compound & space group & case & method & remark & result & measured \\
\hline
HfTiN$_2$O & I4mm & +1.6% (110) biaxial strain, out-of-plane dimension fixed & PBEsol & - & frequency of the lowest Γ-point optical mode (negative values denote imaginary frequencies) 172.1 1/cm & - \\
Sc2FeRuIn2 & Amm2 & - & optB86b-vdW & doubtful: the gap is so narrow that the bands may be crossed or inverted & computed smallest direct gap 0.202 eV & - \\
BeZn$_3$Te$_4$ & P$\bar{4}$3m & - & HSE06 & - & computed smallest direct gap 2.729 eV & - \\
LaRh$_3$Al$_2$ & P6/mmm & - & rev-vdW-DF2 & - & K$_0$ 139 GPa & - \\
PtAgCu & P3m1 & - & r2SCAN & - & ΔH$_f$ -0.05 eV per atom & - \\
InAlBAs3 & Pmn21 & - & B1WC & - & computed bandgap 1.16 eV & - \\
InGa5Se5S & Cm & - & PET-OMAD-S+D3(BJ) (machine-learned potential) & - & V/N 23.1 A^3/atom & - \\
RbK₂H₂F & I4/mmm & (001)-plane biaxial strain: -0.75% & PBEsol & - & V/N 21.6 A^3/atom & - \\
HfNb3N4 & I4/mmm & - & MACE-MPA-0 (machine-learned potential) & - & ΔH$_f$ -1.15 eV per atom & - \\
ordered Ga$_{0.75}$Al$_{0.25}$P$_{0.25}$As$_{0.75}$ & Pmm2 & - & PBEsol & - & V/N 22.1 A^3/atom & - \\
Ga$_2$S$_2$Te & I4$_1$md & - & r2SCAN & - & one-third of the trace of the high-frequency dielectric tensor 5.832; long-wavelength refractive index n$_∞$ averaged over polarisation directions 2.415; double refraction (n$_e$ − n$_o$) -0.082 & - \\
Sn3Ge8Pb & P3m1 & - & GFN1-xTB (tight binding) & - & C$_{44}$ 20.01 GPa; ν (Hill average) 0.348; polycrystalline longitudinal sound velocity 3.953 km/s; transverse elastic wave velocity in the polycrystal 1.906 km/s; Debye temperature Θ$_D$ from the average sound velocity 211.4 K & - \\
Mg$_2$SiO$_4$ (magnesium orthosilicate) & Fd$\bar{3}$m & - & DD-RSH-CAM & - & computed bandgap 9.19 eV & Mg2SiO4 (forsterite, Pnma): band gap = 8.8 eV \\
hexagonal gadolinia & - & - & MACE-MPA-0 (machine-learned potential) & without LO-TO splitting & highest optical phonon frequency at Γ 451 1/cm & Gd2O3 (Ia-3): highest zone-centre phonon = 569 cm⁻¹ (powder, Raman) \\
Cu$_2$HfAs$_2$ & P$\bar{3}$m1 & - & WC & - & ΔH$_f$ -0.36 eV per atom & - \\
Al$_4$N$_2$PAs & Pm & - & PBEsol & - & density of states within about 0.2 eV of the Fermi energy 0.091 states/eV per atom & - \\
SrGaTaO$_5$ & C2/c & - & PBEsol & - & K$_0$ 112 GPa & - \\
MgTiCu4 & Cmmm & - & PBEsol & without LO-TO splitting & highest optical phonon frequency at Γ 318 1/cm & - \\
ordered ScAl$_{0.5}$Ga$_{0.5}$ & P4/mmm & - & PET-OMAD-S (machine-learned potential) & - & isotropic shear modulus μ (Hill approximation) 40.06 GPa; Hill Young's modulus E$_H$ 102.5 GPa; C$_{11}$ 164.2 GPa; C$_{12}$ -1.23 GPa; C$_{13}$ 69.00 GPa; C$_{33}$ 96.09 GPa & - \\
YZn$_2$Al & R$\bar{3}$m & - & PBEsol & - & Debye temperature Θ$_D$ from the average sound velocity 342.4 K & - \\
Ba5Se4Te & Immm & - & HSE06 & - & computed smallest direct gap 2.574 eV & - \\
IrCo7 & Fm-3m & - & r²SCAN+rVV10 & - & V/N 11.4 A^3/atom & - \\
V$_2$CuGa & Pmmm & - & HSE06 & - & frequency of the lowest Γ-point optical mode (negative values denote imaginary frequencies) 140.8 1/cm & - \\
CsLi₂AsBr₆ & R3̄, rhombohedral & - & optB88-vdW & - & frequency of the lowest Γ-point optical mode (negative values denote imaginary frequencies) 37.09 1/cm & - \\
AgZn$_2$AlO$_4$ & I$\bar{4}$2m & - & r²SCAN+rVV10 & - & computed smallest direct gap 1.183 eV & - \\
TaTiMo$_2$ & C2/m & - & PBEsol & - & K$_0$ 215 GPa & - \\
HfTaVC$_2$ & C2 & - & HSE06 & - & density of states within about 0.4 eV of the Fermi energy 0.269 states/eV per atom; ω$_{max}$(Γ) of the simulation cell 854.1 1/cm; mixing enthalpy with respect to Immm HfV$_2$C$_2$ and Immm HfTa$_2$C$_2$ 48.94 meV/atom & - \\
NbMo$_3$CN$_3$ & P3m1 & - & AM05 & - & computed bandgap 0.00 eV & - \\
CoGe$_2$ (cobalt digermanide) & Pnnm & - & PBEsol & - & V/N 14.8 A^3/atom & - \\
RbLi2InBr4Cl2 & P-1 & - & r2SCAN & doubtful & hole effective mass (harmonic mean over directions) 1.980 m_e & - \\
ordered RbCl$_{0.5}$Br$_{0.5}$ & P4/mmm & - & HSE06 & - & computed smallest direct gap 5.687 eV & - \\
Tl$_3$Cd$_2$Cl$_7$ & I4/mmm & - & optB88-vdW & - & ΔH$_f$ -1.26 eV per atom & - \\